{"formula": "Zr8C3N5", "sg": "Cm", "case": "silicon-for-carbon substitution (SiC) (site 2 of 3), 1 in 9", "xc": "PET-OMAD-S (machine-learned potential)", "ΔE_sub [eV]": 3.12}
{"formula": "Heusler VCo2Sn", "xc": "RPBE", "calculated bandgap energy [eV]": 0.00}
{"formula": "CsRbPtCl3Br3", "sg": "R3m", "xc": "AM05", "average high-frequency dielectric constant": 3.255}
{"formula": "SnGe", "sg": "R-3m", "case": "Ta substituting for Sn, 1 in 14", "xc": "PBEsol", "length of lattice vector a [Å]": 4.302, "lattice parameter c [Å]": 21.24, "⟨d_NN⟩ (dopant site, 4-fold coordination) [Å]": 2.585, "per-atom volume change ΔV/V_0 [%]": -0.732}
{"formula": "Li4CaPbTa4O14", "sg": "Cmmm", "xc": "MACE-MPA-0 (machine-learned potential)", "ΔE_f [eV/atom]": -2.77}
{"formula": "ordered Sr0.5Ca0.5H2", "sg": "Pmc21", "xc": "LDA", "remark": "doubtful: it includes the strain energy of another functional's geometry", "ΔE_f [eV/atom]": -0.71}
{"formula": "WTiTe2Se2", "case": "two-dimensional crystal", "xc": "LDA", "electronic density of states near the Fermi level (within about 0.4 eV) [states/eV per atom]": 0.612}
{"formula": "wurtzite indium(III) nitride", "sg": "P63mc", "case": "(10-10) surface, 15.5 Å film", "xc": "PBE", "ionisation energy [eV]": 5.14}
{"formula": "LaAlO3 (LAO)", "sg": "I4/mcm", "case": "lead-for-aluminum substitution (PbAl), 1 in 8", "xc": "PBE", "remark": "doubtful: it includes the strain energy of another functional's geometry", "ΔE_sub [eV]": 9.16}
{"formula": "HfZrO4", "sg": "P21/m", "case": "(010) surface, 3.6 Å film", "xc": "HSE06@PBE", "ionisation energy [eV]": 7.26}
{"formula": "TaWMo3", "sg": "Cm", "xc": "PBEsol", "atomic volume [Å³ per atom]": 15.8}
{"formula": "AlB2-type chromium diboride", "measured": "ordered moment = 0.5 μB (for Cr, in a cycloidal order, by neutron scattering, on a very thin sample)", "xc": "optB86b-vdW", "electronic density of states near the Fermi level (within about 0.4 eV) [states/eV per atom]": 0.756, "spin polarization P close to the Fermi level [%]": 43.64, "highest spin magnetic moment among all atomic sites [μ_B]": 0.604}
{"formula": "wurtzite CdS", "sg": "P63mc", "case": "Br substituting for S, 5.56% Br", "measured": "undoped CdS (P63mc): band gap = 2.4 eV (295 K)", "xc": "PBE", "calculated maximum bandgap in the neighbourhood of the Fermi energy [eV]": 1.046, "calculated highest occupied to lowest unoccupied eigenvalue gap [eV]": 0.000}
{"formula": "rock salt zirconium mononitride", "case": "neutral zirconium vacancy (VZr), 54-atom cell, N-rich", "xc": "r²SCAN", "remark": "doubtful", "formation energy E_f [eV]": -1.18}
{"formula": "GaAlNP", "sg": "P3m1", "case": "(11-20) surface, 3.5 Å film", "xc": "LDA", "calculated direct gap E_g,dir [eV]": 2.451}
{"formula": "Ag (elemental silver)", "sg": "Fm-3m", "case": "(001) surface, 4.1 Å film", "measured": "Ag (Fm-3m): mean surface energy = 1.14 J/m² (crystal-vapour)", "xc": "revPBE", "surface energy σ [J/m2]": 0.70}
{"formula": "SiP", "case": "neutral Si-on-P antisite (site 1 of 3) in a sheet, 36-atom cell, P-rich", "xc": "PBEsol", "formation energy E_f [eV]": 2.30}
{"formula": "Ti4C3", "sg": "R-3m", "case": "silicon-for-carbon substitution (SiC) (6-fold site), 1 in 12", "xc": "MACE-MPA-0 (machine-learned potential)", "ΔE_sub [eV]": 1.05}
{"formula": "Fe3Co", "case": "(010) film, about 8 Å thick ({110} on the underlying cubic axes)", "xc": "LDA", "magnetic moment [μB per atom]": 2.38}
{"formula": "trigonal LN", "measured": "volume = 10.63 Å³/atom (293 K, diffraction)", "xc": "MACE-MPA-0 (machine-learned potential)", "atomic volume [Å³ per atom]": 11.2}
{"formula": "SnPtS2Se2", "sg": "C2/m", "case": "two-dimensional crystal, 2 layers", "xc": "LDA", "ionisation energy [eV]": 5.54}
{"formula": "ordered Mg0.2Zn0.8S", "sg": "R3m", "case": "(11-20) surface, 7.6 Å film", "xc": "LDA", "electron affinity [eV]": 3.68}
{"formula": "SbNbS4", "sg": "P-6m2", "case": "bromine-for-sulfur substitution (BrS) (next to 3 Sb), 1 in 16", "xc": "rev-vdW-DF2", "remark": "doubtful", "electronic density of states near the Fermi level (within about 0.4 eV) [states/eV per atom]": 0.544}
{"formula": "GeSb2Se2Te2", "case": "phosphorus-for-tellurium substitution (PTe) (site 1 of 2) in a sheet, 1 in 8", "xc": "r²SCAN+rVV10", "remark": "doubtful", "total magnetization of the cell [μ_B]": 0.461, "highest spin magnetic moment among all atomic sites [μ_B]": 0.034}
{"formula": "Bi2FeAlO6", "sg": "R3", "case": "magnesium-for-aluminum substitution (MgAl), 1 in 4", "xc": "LDA", "total magnetization of the cell [μ_B]": 19, "highest spin magnetic moment among all atomic sites [μ_B]": 3.898}
{"formula": "Ta2CN", "sg": "Imm2", "case": "(100) surface, 6.0 Å film", "xc": "PBEsol", "calculated bandgap energy [eV]": 0.00}
{"formula": "BiSc3Se2Te2S2", "case": "two-dimensional crystal", "xc": "PBE", "mixing enthalpy ΔH_mix with respect to BiSc3Se2Te4 and BiSc3Se2S4 in the same 2D structure [meV/atom]": 14.48}
{"formula": "Si5C", "sg": "I-4m2", "case": "neutral Si vacancy (site 2 of 3), 54-atom cell", "xc": "GFN1-xTB (tight binding)", "electronic density of states near the Fermi level (within about 0.4 eV) [states/eV per atom]": 0.149}
{"formula": "HgZnSeTe", "sg": "R3m", "xc": "PBE", "softest optical mode frequency at q = 0 (negative if unstable) [cm^-1]": 27.42}
{"formula": "AlCu", "sg": "P4/mmm", "measured": "AlCu (η, C2/m): density = 5.31 g/cm³", "xc": "PBEsol", "length of lattice vector a [Å]": 2.793, "lattice parameter c [Å]": 3.353, "density [g/cm3]": 5.748, "average nearest-neighbor distance [Å]": 2.591, "shortest interatomic distance [Å]": 2.591}
{"formula": "GaAl2PAs2", "sg": "P3m1", "case": "neutral antisite arsenic on the gallium sublattice (AsGa), 24-atom cell", "xc": "PBEsol", "avg. 1NN radial relaxation around the defect (+ outward, − inward) [Å]": 0.121, "largest displacement of a host atom [Å]": 0.143}
{"formula": "MnGeCl6", "sg": "R3", "case": "two-dimensional crystal, 2 layers", "xc": "PBEsol", "ionisation energy [eV]": 6.19}